We ran MACE-MPA-0 (machine-learned potential) on trigonal Ga6NP2As3 (P3m1) and found that its single-crystal elastic constant C44 is 30.19 GPa, its νH is 0.324, its Vickers hardness (empirical model) is 4.434 GPa, its longitudinal wave speed cL in a polycrystal is 4.848 km s⁻¹, its polycrystalline transverse sound velocity is 2.473 km s⁻¹ and its Debye temperature (elastic) is 300.3 K.
We ran SevenNet-0 (machine-learned potential) on tetragonal Al2PAs (P-4m2) and found that its single-crystal elastic constant C44 is 44.62 GPa, its νH is 0.310, its Vickers hardness (empirical model) is 5.428 GPa, its longitudinal wave speed cL in a polycrystal is 6.597 km s⁻¹, its polycrystalline transverse sound velocity is 3.461 km s⁻¹ and its Debye temperature (elastic) is 410.6 K.
When trigonal Ga2Co6Mn3Sb (P-3m1) is calculated with PET-OMat-S (machine-learned potential), the single-crystal elastic constant C44 is 79.73 GPa.
When trigonal NbSi3C2Ge2 (P3m1) is calculated with MACE-MPA-0 (machine-learned potential), the single-crystal elastic constant C44 is 23.04 GPa.
We ran PET-OMat-S (machine-learned potential) on rhombohedral V6ZrN7 (R-3) and found that its single-crystal elastic constant C44 is 18.43 GPa, its νH is 0.423, its longitudinal wave speed cL in a polycrystal is 6.831 km s⁻¹, its polycrystalline transverse sound velocity is 2.489 km s⁻¹ and its Debye temperature (elastic) is 399.2 K.
When hexagonal Au10YK (P6/mmm) is calculated with PET-OMAD-S (machine-learned potential), the single-crystal elastic constant C44 is 23.87 GPa.
When HfN (Fm-3m) is measured, the C44 is 150 GPa (295 K, neutron scattering), the Poisson's ratio is 0.25 (cubic) and the Debye temperature is 291 K (NaCl type, 298 K, diffraction, X-ray Debye-Waller factors). When rock salt HfN is calculated with PBEsol, the single-crystal elastic constant C44 is 126.0 GPa, the νH is 0.254, the longitudinal wave speed cL in a polycrystal is 6.085 km s⁻¹, the polycrystalline transverse sound velocity is 3.493 km s⁻¹ and the Debye temperature (elastic) is 513.7 K.
We ran rigid-ion Morse (force field) on rhombohedral SnMg2SiO6 (R3) and found that its single-crystal elastic constant C44 is 51.58 GPa.
We ran PBEsol on trigonal SiSn (P3m1) and found that its single-crystal elastic constant C44 is 28.91 GPa, its νH is 0.256, its Vickers hardness (empirical model) is 5.424 GPa, its longitudinal wave speed cL in a polycrystal is 4.912 km s⁻¹, its polycrystalline transverse sound velocity is 2.814 km s⁻¹ and its Debye temperature (elastic) is 310.8 K.
When rhombohedral Al5P3As2 (R3m) is calculated with PET-OMat-S (machine-learned potential), the single-crystal elastic constant C44 is 38.32 GPa.
When trigonal AlGaInP3 (P3m1) is calculated with PET-OMat-S (machine-learned potential), the single-crystal elastic constant C44 is 35.30 GPa.
Experiment gives unstrained NbAs (Weyl semimetal phase, I41md) a Debye temperature of 450 K (single crystal, calorimetric, thermal relaxation calorimetry). We ran r2SCAN on NbAs (I41md) (on the lattice of NbP) and found that its single-crystal elastic constant C44 is 100.4 GPa, its νH is 0.308, its longitudinal wave speed cL in a polycrystal is 6.832 km s⁻¹, its polycrystalline transverse sound velocity is 3.597 km s⁻¹ and its Debye temperature (elastic) is 475.8 K.